Compound; Space group; System; Theory; Remark; Result; expt.
MoWCr2N2; P4mm; -; DFT (PBE); -; density of states N(E) averaged over approximately E_F ± 0.2 eV 0.528 states/eV per atom; -
C-type lutetium pyrosilicate; -; +1.2% uniaxial strain along [100]; PBE0@PBE; -; computed VBM–CBM gap 7.37 eV; unstrained Lu2Si2O7 (C2/m): optical gap 7.15 eV (10 K, exciton peak in synchrotron VUV luminescence excitation)
Sn2STe; P4/mmm; -; PET-OMat-S (machine-learned potential); -; enthalpy of formation -0.28 eV per atom; -
CrFePd6; I4mm; +1.5% uniaxial strain along [110], other dimensions held; SevenNet-0 (machine-learned potential); -; "strain energy E_s 2.525 meV/atom; uniaxial normal stress (compression negative) 3.530 GPa"; -
B₃CrMgO₇; #67; -; PBE+U; -; enthalpy of formation -2.70 eV per atom; -
tetragonal hafnium oxide; -; -0.8% biaxial strain in the (001) plane; SevenNet-l3i5 (machine-learned potential); -; "strain energy E_s 2.532 meV/atom; average of the two in-plane principal stresses (tension taken as positive) -4.532 GPa"; -
B₄CrMo₂Ti; #38; +2% biaxial strain in the (100) plane; DFT (PBE); -; "first-shell Mo bond distance (max.) 2.473 Å; perpendicular strain ε_⊥ along the (100) normal -0.966 %"; -
rock salt strontium selenide; #225; +1.2% uniaxial strain along [001]; PBE+D3(BJ); doubtful; CBM effective mass 0.39 mₑ; -